Simulation summary

compound & space group & case & method & remark & result & expt. \\
\hline
orthorhombic ordered In$_{0.5}$Ga$_{0.5}$P$_{0.75}$Sb$_{0.25}$ & Amm2, No. 38 & - & DFT-PBEsol & - & formation energy per atom -0.18 eV/atom & - \\
AlB3N4 & Imm2 & - & GFN1-xTB (tight binding) & doubtful: it relaxed to a cell whose proportions differ from the given one's by over 8% & volume per atom 11.6 Å³/atom & - \\
B2 CoFe & Pm-3m & at 3 GPa & MEAM (force field) & - & volume per atom 11.5 Å³/atom & CoFe (Pm-3m) at ambient pressure: volume 11.66 Å³/atom (diffraction) \\
δ-Ni$_5$Ga$_3$ & - & - & WC & - & volume per atom 11.6 Å³/atom & volume 11.92 Å³/atom (diffraction) \\
monoclinic MnGaSe$_2$Cl & P2/m, No. 10 & - & DFT-PBE & not the ground state & near-Fermi-level density of states (DOS, window half-width ≈ 0.2 eV) 0.179 states/eV per atom; spin polarisation of the electronic states near the Fermi level 20.25 %; maximum spin magnetic moment on a single atom 4.290 μB & - \\
monoclinic ordered NiGe$_{0.25}$Si$_{0.75}$ & Pm, No. 6 & - & PET-OMat-S (machine-learned potential) & - & volume per atom 12.5 Å³/atom & - \\
MnCr2S4 & C2/m & - & DFT-r2SCAN & - & maximum spin magnetic moment on a single atom 4.116 μB & MnCr2S4 (Fd-3m): ordered moment 4.7 μB (for Mn, at 4.2 K, by neutron diffraction) \\
orthorhombic ordered GaP$_{0.5}$As$_{0.5}$ & Ima2, No. 46 & - & GFN1-xTB (tight binding) & - & volume per atom 23.2 Å³/atom & - \\
stannite Cu$_2$HgSiTe$_4$ & - & - & DFT-PBEsol & - & volume per atom 27.4 Å³/atom & - \\
BiSb$_3$Te$_6$ & - & isolated sheet & DFT-r2SCAN & - & ionisation energy 5.29 eV & - \\
Ba2SbPO6 & Fm-3m & - & optB86b-vdW & doubtful: it includes the strain energy of another functional's geometry & formation energy per atom -2.33 eV/atom & - \\
monoclinic Ga$_7$P$_4$Sb$_3$ & Cm, No. 8 & Cm-ordered, unlike-pair fraction 48% & PBE+D4 & doubtful: it includes the strain energy of another functional's geometry & energy relative to the Cm ordering with 52% unlike pairs -2.784 meV per atom & - \\